Calculated properties

## CaZn3O4 (R3m)
DFT (r2SCAN) results
cell parameter a: 3.324 Å
lattice parameter c: 32.77 Å

## CaCu5-type LaNi5 (P6/mmm)
DFT (PBEsol) results
atomic volume: 13.7 Å³ per atom
lab value: volume = 14.42 Å³/atom (diffraction)

## Sn4Se5S3 (Cm)
PBE+D3(BJ) results
effective mass of electrons: 0.40 m_0

## Fe2 Ni1 (#139)
DFT (PBEsol) results
atomic volume: 10.9 Å³ per atom